First-principles data

At the MACE-MPA-0+D3(BJ) (machine-learned potential) level, Al4Sb3As in P-43m shows an empirically estimated Vickers hardness of 4.116 GPa, a longitudinal sound speed in the polycrystalline material of 4.895 km/s, a transverse wave speed c<sub>T</sub> in a polycrystalline solid of 2.551 km/s and a θ<sub>D</sub> from the mean sound velocity of 282.7 K.

According to PET-MAD-S 1.6 (machine-learned potential), diamond cubic Si has an empirically estimated Vickers hardness of 8.457 GPa, a longitudinal sound speed in the polycrystalline material of 8.355 km/s, a transverse wave speed c<sub>T</sub> in a polycrystalline solid of 4.923 km/s and a θ<sub>D</sub> from the mean sound velocity of 596.5 K. In the lab, it shows a Vickers hardness of 11.7 GPa (175 g load), a longitudinal speed of sound of 8430 m/s, a transverse speed of sound of 5.84 km/s (approximate) and a Debye temperature of 625 K (diamond type).

At the DFT (PBE) level, diamond-cubic Ge shows an empirically estimated Vickers hardness of 6.678 GPa, a longitudinal sound speed in the polycrystalline material of 4.843 km/s, a transverse wave speed c<sub>T</sub> in a polycrystalline solid of 2.958 km/s and a θ<sub>D</sub> from the mean sound velocity of 337.8 K. As measured, it has a Knoop hardness of 7.65 GPa, a longitudinal speed of sound of 5400 m/s (low frequency), a transverse speed of sound of 3.1 km/s (293 K) and a Debye temperature of 360 K (diamond, mean value).

At the PET-OMat-S (machine-learned potential) level, C4 Si1 Sn3 in #215 shows an empirically estimated Vickers hardness of 15.15 GPa, a longitudinal sound speed in the polycrystalline material of 6.732 km/s, a transverse wave speed c<sub>T</sub> in a polycrystalline solid of 4.055 km/s and a θ<sub>D</sub> from the mean sound velocity of 544.9 K.

According to PET-OMat-S (machine-learned potential), cubic GaAs has an empirically estimated Vickers hardness of 5.761 GPa, a longitudinal sound speed in the polycrystalline material of 4.670 km/s, a transverse wave speed c<sub>T</sub> in a polycrystalline solid of 2.752 km/s and a θ<sub>D</sub> from the mean sound velocity of 315.5 K. When it is measured, the Knoop hardness is 750 kgf/mm² (cubic, 298 K), the longitudinal speed of sound is 5.24 km/s, the transverse speed of sound is 3.35 km/s (single crystal, 300 K, piezoelectrically active shear mode) and the Debye temperature is 344 K (zincblende, 300 K).

According to PET-OMAD-S (machine-learned potential), Al4PN3 in P-43m has an empirically estimated Vickers hardness of 10.95 GPa, a longitudinal sound speed in the polycrystalline material of 9.256 km/s, a transverse wave speed c<sub>T</sub> in a polycrystalline solid of 4.943 km/s and a θ<sub>D</sub> from the mean sound velocity of 705.5 K.

At the SevenNet-l3i5 (machine-learned potential) level, zinc-blende BP in F-43m shows an empirically estimated Vickers hardness of 8.243 GPa, a longitudinal sound speed in the polycrystalline material of 8.443 km/s, a transverse wave speed c<sub>T</sub> in a polycrystalline solid of 4.298 km/s and a θ<sub>D</sub> from the mean sound velocity of 630.9 K. In the lab, BP (F-43m) shows a Knoop hardness of 3200 kgf/mm², or 31.38 GPa (cubic, 298 K) and a Debye temperature of 950 K (calorimetric, T→0 limit from published cryogenic heat capacities).

According to MACE-MPA-0 (machine-learned potential), GaSb-I has an empirically estimated Vickers hardness of 3.823 GPa, a longitudinal sound speed in the polycrystalline material of 3.943 km/s, a transverse wave speed c<sub>T</sub> in a polycrystalline solid of 2.180 km/s and a θ<sub>D</sub> from the mean sound velocity of 233.1 K. In the lab, it shows a Knoop hardness of 450 kgf/mm² (25 g load, orientation-dependent), a longitudinal speed of sound of 4.3 km/s, a transverse speed of sound of 2.52 km/s and a Debye temperature of 265 K (bulk value).

According to DFT (PBE), zinc-blende InSb has an empirically estimated Vickers hardness of 2.869 GPa, a longitudinal sound speed in the polycrystalline material of 3.396 km/s, a transverse wave speed c<sub>T</sub> in a polycrystalline solid of 1.879 km/s and a θ<sub>D</sub> from the mean sound velocity of 187.9 K. When InSb (F-43m) is measured, the Vickers hardness is 2.2 GPa (sphalerite, 50 g load), the longitudinal speed of sound is 3.8 km/s, the transverse speed of sound is 1.91 km/s (293 K) and the Debye temperature is 202 K.

According to DFT (PBEsol), zinc-blende InN has an empirically estimated Vickers hardness of 7.981 GPa, a longitudinal sound speed in the polycrystalline material of 5.455 km/s, a transverse wave speed c<sub>T</sub> in a polycrystalline solid of 2.760 km/s and a θ<sub>D</sub> from the mean sound velocity of 370.1 K. In the lab, InN (P63mc) shows a Vickers hardness of 11.2 GPa and a Debye temperature of 660 K (298 K).

At the r2SCAN meta-GGA level, alpha-Sn shows an empirically estimated Vickers hardness of 3.816 GPa, a longitudinal sound speed in the polycrystalline material of 3.704 km/s, a transverse wave speed c<sub>T</sub> in a polycrystalline solid of 2.129 km/s and a θ<sub>D</sub> from the mean sound velocity of 214.5 K. Measurements on it find a Debye temperature of 210 K (gray). Measurements on Sn (I41/amd) find a Vickers hardness of 5 kgf/mm² and a longitudinal speed of sound of 3.32 km/s (298 K). Measurements on Sn (β-Sn (white), I41/amd) find a transverse speed of sound of 1650 m/s (293 K).

According to WC, B3 In1 P4 in #215 (remark: doubtful) has an empirically estimated Vickers hardness of 11.63 GPa, a longitudinal sound speed in the polycrystalline material of 7.709 km/s, a transverse wave speed c<sub>T</sub> in a polycrystalline solid of 4.476 km/s and a θ<sub>D</sub> from the mean sound velocity of 604.5 K.

According to DFT-LDA, Si7 Sn1 in #215 has an empirically estimated Vickers hardness of 8.746 GPa, a longitudinal sound speed in the polycrystalline material of 7.271 km/s, a transverse wave speed c<sub>T</sub> in a polycrystalline solid of 4.309 km/s and a θ<sub>D</sub> from the mean sound velocity of 515.2 K.

At the GFN1-xTB (tight binding) level, Al1 P1 in #205 shows an empirically estimated Vickers hardness of 5.417 GPa, a longitudinal sound speed in the polycrystalline material of 6.852 km/s, a transverse wave speed c<sub>T</sub> in a polycrystalline solid of 3.853 km/s and a θ<sub>D</sub> from the mean sound velocity of 470.9 K. In the lab, Al1 P1 (F-43m) shows a microindentation hardness of 5.5 GPa and a Debye temperature of 687 K (300 K).

According to DFT (PBE), In4 P3 Sb1 in #215 has an empirically estimated Vickers hardness of 3.977 GPa, a longitudinal sound speed in the polycrystalline material of 4.259 km/s, a transverse wave speed c<sub>T</sub> in a polycrystalline solid of 2.346 km/s and a θ<sub>D</sub> from the mean sound velocity of 252.7 K.

At the MACE-MPA-0 (machine-learned potential) level, C1 Ge7 in #215 shows an empirically estimated Vickers hardness of 4.380 GPa, a longitudinal sound speed in the polycrystalline material of 4.645 km/s, a transverse wave speed c<sub>T</sub> in a polycrystalline solid of 2.312 km/s and a θ<sub>D</sub> from the mean sound velocity of 285.0 K.

At the PET-OMat-S+D3(BJ) (machine-learned potential) level, zinc-blende InP shows an empirically estimated Vickers hardness of 4.536 GPa, a longitudinal sound speed in the polycrystalline material of 4.686 km/s, a transverse wave speed c<sub>T</sub> in a polycrystalline solid of 2.519 km/s and a θ<sub>D</sub> from the mean sound velocity of 284.2 K. Experiment gives it a microindentation hardness of 540 kgf/mm², or 5.3 GPa, a longitudinal speed of sound of 5.13 km/s (zincblende, 300 K), a transverse speed of sound of 3.1 km/s and a Debye temperature of 425 K (quoted as acoustic-phonon Debye temperature, approximate).